At the HSE06 level, tetragonal MnPd (P4/mmm) (at 6 GPa) (remark: not the ground state) shows a volume per atom of 14.9 Å3/atom. When MnPd (P4/mmm) at ambient pressure is measured, the volume is 14.84 Å³/atom (diffraction).
According to r²SCAN, hexagonal Ga4SbP3 (P63mc) has a lattice parameter a of 7.920 Å, a unit-cell parameter c of 6.531 Å, a ρ_calc of 4.620 g cm⁻³ and a ⟨d_NN⟩ of 2.402 Å.
At the PBEsol level, orthorhombic Sb2Te2Se (Immm) shows a volume per atom of 30.4 Å3/atom. As measured, Sb2Te2Se (R-3m) has a volume of 30.32 Å³/atom (302 K, diffraction).
At the PBEsol level, monoclinic Ti2NbMoC3 (Cm) shows a mean Mo-site bond distance (CN = 4) of 2.112 Å.
According to rMS-RPBEl, rhombohedral Na2CdMnCl6 (R3) (remark: doubtful) has a directionally averaged hole effective mass (harmonic mean) of 1.556 m₀.
According to PBEsol, orthorhombic Cu2PbS2Te (Imm2) has a calculated E_g of 0.00 eV.
At the MACE-MPA-0 (machine-learned potential) level, monoclinic Ag5BiO5 (C2/m) shows a lowest zone-center optical phonon frequency (negative if imaginary) of -59.02 cm⁻¹.
According to PET-OMat-S+D3(BJ) (machine-learned potential), hexagonal Li6AsP (P-6m2) has a G_VRH of 39.44 GPa, a polycrystalline Young's modulus (Hill) of 90.24 GPa, an elastic stiffness c11 of 112.6 GPa, an elastic stiffness c12 of 20.79 GPa, an elastic stiffness c13 of -1.84 GPa and an elastic stiffness c33 of 121.4 GPa.
According to r²SCAN, orthorhombic Tl3GaAlSb5 (Imm2) (+1.6% (010) biaxial strain, out-of-plane dimension fixed) has a ⟨d_NN⟩ of 2.798 Å, a distance from gallium to the closest atom in its first coordination shell of 2.728 Å and a distance from gallium to the furthest atom in its first coordination sphere of 2.743 Å.
According to SevenNet-l3i5 (machine-learned potential), hexagonal Y3Zn2In3 (P-62m) has a volume per atom of 24.3 Å3/atom.
At the LDA level, rhombohedral rhenium triboride (R-3m) shows an electronic DOS in a window of about ±0.2 eV centered on the Fermi energy of 0.321 states/eV per atom.
According to PET-OMat-S+D3(BJ) (machine-learned potential), Ag2SiS3 (Cc) has a volume per atom of 20.6 Å3/atom.
According to HSE06, rhombohedral BaAl2PbO6 (R-3) has an electron effective mass m* of 0.48 m₀.
At the r²SCAN level, CuInSi2O6 (R3) (+0.5% biaxial strain in the (0001) plane) shows a calculated E_g of 0.60 eV.
According to r²SCAN, trigonal Ba3NbFe2S9 (P-3m1) (at 1 GPa) has a volume per atom of 21.9 Å3/atom.
According to r2SCAN+D3(BJ), trigonal PbBeZn2Te4 (P3m1) has a directionally averaged hole effective mass (harmonic mean) of 0.353 m₀.